Computed values

Ag$_{2}$CdSnS$_{3}$Se (space group Cm); PET-MAD-S 1.6 (machine-learned potential); lowest zone-center optical phonon frequency (negative if imaginary) 30.86 cm^-1
galena (PbS); HSE06 hybrid DFT (remark: without LO-TO splitting); ω$_{max}$(Γ) 36 cm^-1; vs observed: highest zone-centre phonon = 65.04 cm⁻¹ (300 K, zone-centre TO phonon)